Formula, Symmetry, System, Functional, Result, measured
ordered Hf0.5Zr0.5C, #166, sheared by +2.25% between the [1-100] and [11-20] axes, PBEsol, average nearest-neighbor distance ⟨dNN⟩ 2.298 Å; d_min(C–first shell) 2.293 Å; largest C–ligand distance in the first coordination shell 2.346 Å, -
SnGeSiN4, #24, -, PBEsol, cell volume per atom 11.8 Å³ per atom, -
beryllium cadmium oxide Be3CdO4, #121, lattice fixed to that of Be3ZnO4, r²SCAN+rVV10, Hill shear modulus 82.49 GPa; Hill-averaged Young's modulus 224.6 GPa; C11 374.3 GPa; C12 243.8 GPa; C13 226.5 GPa, -
ReSSe, #186, external pressure of 1 GPa, LDA, DOS within ~0.2 eV of EF 0.709 states/eV per atom, -
GdMn4In8 intermetallic, #139, -, PBE+U, unit cell dimension a 9.739 Å; length of lattice vector c 5.721 Å, -
LaHgAl3 intermetallic, #107, -, PET-MAD-S 1.6 (machine-learned potential), heat of formation -0.46 eV per atom, -
GeGaSbS4, #119, -, PET-OMAD-S (machine-learned potential), heat of formation -0.27 eV per atom, -
GeSb2Se2Te2, R3m, +1% uniaxial strain along [11-20], rev-vdW-DF2, "E_strained − E_unstrained 0.482 meV atom⁻¹; σ (uniaxial, tension positive) 0.546 GPa", -
Sb4S3Te3, C2/m, -, PET-OMat-S+D3(BJ) (machine-learned potential), Hill shear modulus 18.19 GPa; Hill-averaged Young's modulus 45.90 GPa; Poisson's ratio (Hill) 0.262; vL (polycrystal) 3.155 km s⁻¹; transverse elastic wave velocity in the polycrystal 1.792 km s⁻¹; elastic Debye temperature θD 194.6 K, -
halite (common salt), -, -, SevenNet-l3i5 (machine-learned potential), cell volume per atom 23.0 Å³ per atom, volume 22.19 Å³/atom (diffraction)
CdZnS2, P3m1, -, LDA, cell volume per atom 21.4 Å³ per atom, -
Rh4SiAs, #166, -, PET-OMat-S (machine-learned potential), K0 191 GPa, -